First-principles data

Within DFT-PBEsol, Sn3Ge3N8 (Imm2, No. 44) is found to have a bulk modulus of 196 GPa.
Within SevenNet-l3i5 (machine-learned potential), Zn13Mg (Fm-3c, No. 226) is found to have a volume of 16.4 Å³/atom.
Within DFT-HSE06, TlBiSe2 (thallium bismuth diselenide) (R-3m, No. 166) (P = 1.5 GPa) is found to have a calculated smallest direct gap of 0.460 eV.
CuInSe2 (copper indium selenide) (C2/m, No. 12) was studied in DFT-PBEsol, where its density of states within about 0.2 eV of the Fermi level equals 0.442 states/eV per atom and its mean Fermi velocity equals 4.477 10⁵ m/s.
Within DFT-PBE, Hg2SSe (R-3m, No. 166) is found to have an elastic constant C13 of 48.27 GPa, an elastic constant C33 of 87.83 GPa, an elastic constant C44 of 15.58 GPa, a Poisson's ratio (Hill average) of 0.374, a longitudinal speed of sound in a polycrystal of 3.017 km/s and a transverse speed of sound in a polycrystal of 1.351 km/s.
Within PBE+D3(BJ), SbGaAs2 (P3m1, No. 156) is found to have a density of states within about 0.2 eV of the Fermi level of 0.167 states/eV per atom and a mean Fermi velocity of 5.615 10⁵ m/s.
Within PET-OMAD-S (machine-learned potential), PdPtSc2 (Fm-3m, No. 225) (remark: without LO-TO splitting) is found to have a highest zone-center phonon of 252 cm-1.
Within HSE06@PBE, NbTaAl2O8 (Cm, No. 8) (ε_[100] = +3%, uniaxial) is found to have a calculated band gap of 4.91 eV.
Zr2SrBaO6 (Amm2, No. 38) (ε_[010] = +1.5%, uniaxial) was studied in DFT-PBE, where its hole mass (harmonic mean over directions) equals 1.318 m_e.
Ge5Si3 (R3m, No. 160) was studied in B3LYP, where its calculated band gap equals 1.47 eV.
MnNaK3Cl6 (R-3c, No. 167) (AFM stacking of FM (0001) layers) was studied in DFT (LDA), where its magnetic moment equals 0.00 μB/atom.
Within PBE+U, ZrCo2K2O6 (C2/m, No. 12) is found to have a formation energy of -2.14 eV/atom.
A sheet of C (carbon) (in-plane ε_xx = ε_yy = -1%) was studied in DFT-r2SCAN, where its energy relative to the unstrained cell equals 7.213 meV/atom and its mean in-plane stress, positive in tension equals -4.529 N/m.
Within DFT-r2SCAN, Ti2HfBa3O9 (Amm2, No. 38) is found to have a volume of 13.6 Å³/atom.
Within SevenNet-l3i5+D3(BJ) (machine-learned potential), Ga2SiO5 (Pnnm, No. 58) (remark: without LO-TO splitting) is found to have a highest zone-center phonon of 1019 cm-1.
WNbCN (Pmma, No. 51) was studied in PET-MAD-S 1.6 (machine-learned potential), where its volume equals 10.6 Å³/atom.
Within DFT-r2SCAN, TaRuCN (P63mc, No. 186) (same cell size and shape as RuMoCN) is found to have a density of states within about 0.2 eV of the Fermi level of 0.627 states/eV per atom.
Within DFT-PBE, Zn2CdSe3 (P3m1, No. 156) (ε_[11-20] = +0.5%, uniaxial) is found to have a lowest optical phonon at the zone centre (negative if imaginary) of 25.73 cm⁻¹.
Al4TeSe2S (P3m1) was studied in r2SCAN+D3(BJ), where its hole mass (harmonic mean over directions) equals 0.318 m_e.
TaNa2NO6 (R32, No. 155) was studied in PET-OMat-S+D3(BJ) (machine-learned potential), where its volume equals 14.3 Å³/atom.
Within PBE0@PBE, β-quartz silicon dioxide ((0001) plane strained biaxially by +4.5%, remaining dimensions unchanged) is found to have a calculated smallest direct gap of 7.901 eV. Experiment gives unstrained SiO2 (P42/mnm) an optical gap of 8.75 eV (single crystal, 290 K, optical absorption threshold).
HfNi12Ga3 (P4/mmm) (+2% biaxial strain in the (001) plane) was studied in DFT (LDA), where its strain normal to the (001) plane equals -2.779 %.
ZnMgCl4 (C2/m, No. 12) ((100) plane strained biaxially by +1.6%, remaining dimensions unchanged) was studied in PBE+D3(BJ) (remark: doubtful), where its hole mass (harmonic mean over directions) equals 1.929 m_e.
PbSnSi (P3m1, No. 156) was studied in PET-MAD-S 1.6 (machine-learned potential) (remark: doubtful: it relaxed to a cell whose proportions differ from the given one's by over 8%; without LO-TO splitting), where its highest zone-center phonon equals 434 cm-1.
CdAs2O6 (P-31m) (+0.75% biaxial strain in the (0001) plane) was studied in DFT-PBEsol, where its energy relative to the unstrained cell equals 1.383 meV/atom and its mean in-plane stress, positive in tension equals 2.904 GPa.
Within DFT-PBEsol, Ca2Sb (I4/mmm, No. 139) (same cell size and shape as La2Sb) is found to have a shear modulus (Hill average) of 24.64 GPa, a Young's modulus (Hill average) of 57.53 GPa, an elastic constant C11 of 67.53 GPa, an elastic constant C12 of 22.69 GPa, an elastic constant C13 of 10.30 GPa and an elastic constant C33 of 45.93 GPa.
Within r2SCAN+rVV10, Bi4Te3SSe2 (Pm, No. 6) (under uniaxial strain of -3% in the [001] direction, other dimensions fixed) is found to have a calculated band gap of 0.66 eV.
Within DFT-PBEsol, Zr4CdGeC2 (P-6m2) is found to have a calculated band gap of 0.00 eV.
PbSiPAs (R3m, No. 160) was studied in DFT (LDA), where its calculated band gap equals 0.30 eV.
Within PBE+rVV10L, TiAl2NbCo8 (R3m) (remark: doubtful: it includes the strain energy of another functional's geometry) is found to have a formation energy of -0.22 eV/atom.
Within DFT-r2SCAN, HfSnSi2O8 (Imm2, No. 44) ((001) plane strained biaxially by +1.6%, remaining dimensions unchanged) is found to have a mean distance to the nearest neighbour of 1.817 Å, a shortest distance from Hf to its first shell of neighbours of 2.047 Å and a longest distance from Hf to its first shell of neighbours of 2.065 Å.
Within DFT-PBE, AlSb (F-43m) (+2% biaxial strain in the (001) plane) (remark: without LO-TO splitting) is found to have a highest zone-center phonon of 296 cm-1. In the lab, unstrained AlSb (F-43m) shows a highest zone-centre phonon of 319 cm⁻¹ (infrared reststrahlen reflectivity).